formula; space group; case; functional; remark; result; measured
Ca6Ti3Ta5N14; P-3m1; -; r2SCAN, from the optical spectrum; -; plasma frequency of the conduction electrons 3.53 eV; -
MgAl₂S₄(100) surface; I4̄; -; r²SCAN; -; valence band maximum below the vacuum level 6.62 eV; -
CuSi₂P₃(110) surface; Cmc2₁; -; r²SCAN; -; valence band maximum below the vacuum level 5.34 eV; -
PtZn₄; I4/m; -; r²SCAN; -; intrinsic (phonon-limited) resistivity along the easy transport direction at 300 K 10.27 uOhm cm; -
CuAsTeSe; Pnma; -; HSE06+D3; -; magnetization M 0.00 μB per atom; -
YZr₃MoTc₇; P3m1; -; r²SCAN; -; magnetization M 0.00 μB per atom; -
AcCd₂Ga₂; I4/mmm; -; r²SCAN; -; "G 45 GPa; Young's modulus E 110 GPa"; -
HfSnTe₃; Fddd; temperature: 600, bands: hse06, carriers: holes, doping: 19; AMSET without the carriers' screening of phonons (r2SCAN's bands fitted to HSE06's, with spin-orbit coupling); -; "Seebeck coefficient calculated with AMSET at 600 K and a hole concentration of 10¹⁹ cm⁻³ 413 μV/K; maximum p-type power factor at 600 K from AMSET 13.4 μW/(cm K²); doping-optimised p-type AMSET power factor along the most favourable axis at 600 K 19.3 μW/(cm K²); p-type power factor anisotropy at 600 K (AMSET, best-axis peak over worst-axis value at the same doping) 2.8; p-type zT_max at 600 K for an assumed κ_lat 0.62"; -
Al5C3N; P63/mmc; -; HSE06; -; calculated minimum vertical gap between the valence and conduction bands 3.07 eV; -
MgAl3; P3m1; -; r²SCAN; -; "ρ_calc 2.43 g/cm^3; formation energy with respect to competing phases 46 meV per atom; cohesive energy Ec 3.08 eV per atom; DOS at the Fermi level 0.35 per eV per atom"; -
ordered Cd₀.₅Zn₀.₅O(120) surface; Pmc2₁; -; r²SCAN; -; valence band maximum below the vacuum level 5.55 eV; -
monoclinic WO₂(010) surface; -; -; r²SCAN; perhaps lowered by a distortion; surface energy 2.88 J m⁻²; -
ScS; P63/mmc; -; r²SCAN; -; bulk modulus B 104 GPa; -
Cu₃HfTe₃I; R3m; temperature: 300; r2SCAN+rVV10; -; "highest principal lattice thermal conductivity (LTC) at 300 K from an r2SCAN phonon BTE calculation 1.38 W/(m·K); direction-averaged phonon thermal conductivity of the isotopically pure crystal at 300 K from the Boltzmann transport equation with r2SCAN 1.03 W/(m·K); 4-phonon to total scattering rate ratio for heat-carrying modes (phonon BTE, r2SCAN, 300 K) 14.6 %; phonon MFP at 50% of cumulative κL at 300 K from the Boltzmann transport equation with r2SCAN 22.6 nm; a-axis lattice thermal conductivity at 300 K (r2SCAN, phonon BTE) 0.86 W/(m·K); κL along b at 300 K (r2SCAN, phonon BTE) 0.86 W/(m·K)"; -
TiW2O6F3; P3m1; -; PBEsol; -; atomic volume 14.2 Å³ per atom; -
Al₂Rh₄O₉; P3̄c1; temperature: 300, mass of: Al, mass: 102.9; Boltzmann equation in r2SCAN, with Al's mass set to 102.9; -; "wave-like tunneling fraction of the lattice thermal conductivity at 300 K from the Boltzmann transport equation in r2SCAN with the mass of one element altered 1.31 %; Γ_4ph/Γ_total of heat-carrying phonons at 300 K (r2SCAN, BTE, mass of one element changed) 2.8 %; κ-weighted median phonon MFP at 300 K with mass substitution on one element (Boltzmann transport, r2SCAN meta-GGA) 234.4 nm; lattice thermal conductivity along the a axis at 300 K from the Boltzmann transport equation in r2SCAN with the atomic mass of one element changed 28.90 W/(m·K); b-direction κph at 300 K from the Peierls–Boltzmann equation at the r²SCAN level, with one element assigned a different atomic mass 28.90 W/(m·K); c-axis lattice thermal conductivity at 300 K from the Boltzmann transport equation in r2SCAN with the atomic mass of one element altered 23.86 W/(m·K)"; -
CaSiN2; I-42d; -; r²SCAN; -; bulk modulus B 150 GPa; -
Mg4Cu4InSn3; P-43m; -; r²SCAN; -; heat of formation -0.17 eV per atom; -
GeSi₂N₄; R3̄; -; r²SCAN; -; atomic volume 11.0 Å³ per atom; -
Fe₂O₃; Imm2; temperature: 300; Boltzmann equation in PET-OMat, on a structure that the potential relaxed and DFT didn't; without scattering by spins; "κL along b at 300 K (BTE, MLIP) 3.81 W/(m·K); MLIP-based BTE lattice thermal conductivity along c at 300 K 3.98 W/(m·K)"; Fe2O3 (haematite, R-3c): thermal conductivity 12.1 W/(m K) (single crystal, along c, 298 K)
Li₇I₈; Cm; -; G₀W₀@r2SCAN (with r2SCAN's spin-orbit coupling added); -; "calculated G0W0+SOC direct band gap 3.87 eV; calculated energy difference between the lowest direct and fundamental quasiparticle gaps (G₀W₀ including spin–orbit coupling) 0.38 eV"; -
Cs₂AlTiO₃N; R3; -; r²SCAN; -; heat of formation -2.35 eV per atom; -
MgP₄Te; Pc; gap: HSE06, wavelength: 589, thickness: 500; an independent-particle absorption spectrum (r2SCAN+rVV10, shifted to HSE06's gap); -; "calculated optical absorption edge minus bandgap 0.00 eV; RI at 589 nm 3.11; birefringence Δn at 589 nm 0.216"; -
NaGeB₆; Cmcm; -; r²SCAN; -; "ρ_calc 3.43 g/cm^3; formation energy with respect to competing phases 87 meV per atom; cohesive energy Ec 5.28 eV per atom"; -
RuB2; Pmmn; -; isotropic Eliashberg theory in PBEsol; -; superconducting transition temperature from isotropic Eliashberg theory 0.5 K; superconducting temperature 1.5 K (by magnetic susceptibility, on a polycrystal)
Al2MoN4; I-42d; -; r²SCAN; -; heat of formation -0.94 eV per atom; -
KIr3Te8; P-1; -; HSE06; -; calculated minimum vertical gap between the valence and conduction bands 0.75 eV; -
Co₂NiPt(021) surface; Cmcm; -; r²SCAN; -; electron work function 4.61 eV; -
GeB₂Te(100) surface; I4̄2d; -; r²SCAN; -; valence band maximum below the vacuum level 5.13 eV; -
LiCa₄Tl₃; R3̄m; -; r²SCAN; -; "transport spin polarisation Pt (negative for minority spin) 0.00 %; lowest Drude plasma frequency in any crystal direction 3.24 eV; largest principal plasma frequency 3.35 eV; ρ × λ 26.5 10⁻¹⁶ Ω m²; resistivity–mean free path product along the most favorable axis 25.3 10⁻¹⁶ Ω m²; ρ × λ (worst-case axis) 27.2 10⁻¹⁶ Ω m²"; -
LiMg₂SbP(110) surface; Cmcm; -; r2SCAN+rVV10; -; surface energy 0.54 J m⁻²; -
Ga₂GeSe; I4̄2d; -; HSE06; -; atomic volume 24.0 Å³ per atom; -